Calculations on Ni₂Ge (dinickel germanide) (P4/nmm) (biaxially strained by -2% in the (001) plane) with PBEsol yield a V/N of 11.7 Å^3/atom.

Calculations on the Mn-Ni-Ga compound MnNi₆Ga (P6̄m2) with r²SCAN yield a V/N of 11.2 Å^3/atom.

Calculations on AgCdCO3H (P-6m2) with r²SCAN yield a V/N of 12.1 Å^3/atom.

With SevenNet-l3i5 (machine-learned potential), we obtain for the yttrium arsenide Y₅As (R3̄m) a V/N of 30.8 Å^3/atom.

Calculations on Ge9Si7 (P3m1) with GFN1-xTB (tight binding) yield a V/N of 23.2 Å^3/atom.

Calculations on the niobium boride Nb₃B₄ (Immm) with LDA yield a V/N of 10.1 Å^3/atom. In experiments on it, the volume is 10.97 Å³/atom (diffraction).

Calculations on MgPb4SSe4 (I4/m) (at 3 GPa) with BEEF-vdW yield a V/N of 26.9 Å^3/atom.

With r²SCAN, we obtain for CsAuF4 (P4/mmm) a V/N of 19.6 Å^3/atom.

Calculations on the chromium hafnium tantalum carbide Cr₃Hf₂Ta₃C₈ (P2/m) (ε_[001] = +4.5%, uniaxial) with PBEsol yield a V/N of 10.6 Å^3/atom.

With rVV10, we obtain for S₆Te₂VW₃ (Imm2) a V/N of 20.4 Å^3/atom.

Calculations on the Fe-Pt-Zn compound Fe₂Pt₅Zn (I4/mmm) (magnetic moments reversed on every other (001) plane) with PBEsol yield a V/N of 14.0 Å^3/atom.

With MACE-MPA-0 (machine-learned potential), we obtain for ordered Sc₀.₇₅In₀.₂₅N (C2/c) (biaxially strained by -1.5% in the (001) plane) a V/N of 11.5 Å^3/atom.

Calculations on the Sr-Al compound Sr₃Al (P4/mmm) with TM yield a V/N of 41.0 Å^3/atom.

Calculations on Pb2HgTe2Cl2 (C2/m) with r²SCAN yield a V/N of 32.9 Å^3/atom.

With r²SCAN+D3(BJ)-ATM, we obtain for W2S3Se (R3m) (R3m order with 20% unlike pairs) a V/N of 18.8 Å^3/atom.

Calculations on Au₂CdGeS₄ (Pmn2₁) with PBEsol yield a V/N of 22.1 Å^3/atom.